- PdTeSe (P3m1): DFT-r2SCAN computed bandgap energy 0.0 eV
- KNaH2O2 (Pm): MACE-MPA-0 (machine-learned potential) volume 15 Å³/atom
- NbS$_2$, 2D sheet, two monolayers stacked with a 180° twist, sulfur over hollow sites: PBE+D3(BJ) a-axis lattice constant 3.303 Å, average nearest-neighbour interatomic distance 2.465 Å, vertical distance between the top and bottom atoms 8.937 Å, distance between the centres of the two layers 5.798 Å
- LuAuGe (P63mc): DFT (LDA) computed bandgap energy 0.0 eV
- anatase TiO2 (I41/amd): HSEsol computed bandgap energy 3.6 eV; vs observed: band gap 3.26 eV (anatase)
- hexagonal MoS$_2$Se$_2$W (P-6m2), periodic 2/2 multilayer: PBE0@PBE computed bandgap energy 1.8 eV; vs observed: MoS2Se2W (alloy, P63/mmc): optical gap 1.74 eV (nanostructure, UV-Vis absorbance)
- monoclinic S$_3$Si$_2$Te (C2): GLLB-SC (remark: doubtful) hole effective mass (harmonic mean over directions) 2.106 m_e
- ClNa: PET-MAD-S 1.6+D3(BJ) (machine-learned potential) volume 21 Å³/atom; vs observed: volume 22.43 Å³/atom (298 K, diffraction)
- 2H-Se$_2$W (P6$_3$/mmc): PBE+D3(BJ) a-axis lattice constant 3.279 Å, unit-cell parameter c 12.79 Å, theoretical density 9.532 g cm⁻³, average nearest-neighbour interatomic distance 2.534 Å, mean bond length at the Se site for 3-fold coordination 2.534 Å; vs observed: a = 3.282, c = 12.937 Å (2H), density 9.2 g/cm³
- MnPtSe2 (Pmma): DFT-HSE06 computed bandgap energy 0.0 eV
- TiAlW4 (Cmmm), 1 + 1 superlattice: DFT-PBE ΔH$_f$ 0.0 eV atom⁻¹
- hexagonal C$_3$N$_3$Nb$_5$Ta (P-62m), periodic 2/2 multilayer: DFT-r2SCAN ΔH$_f$ -1.0 eV atom⁻¹
- PbSe, 2D sheet: DFT-r2SCAN (remark: doubtful) electron affinity (EA) 4.3 eV
- tetragonal Ge$_4$LaPd$_4$Sr (P4/mmm), periodic 1/1 multilayer: LAK electronic density of states near the Fermi level (within about 0.4 eV) 0.547 states/eV per atom
- AgAlSeS (P-4), 2 + 2 superlattice: HSE06@PBE computed bandgap energy 2.7 eV
- CSeZr$_2$ MAX phase (P6$_3$/mmc): DFT-r2SCAN electronic density of states near the Fermi level (within about 0.4 eV) 0.231 states/eV per atom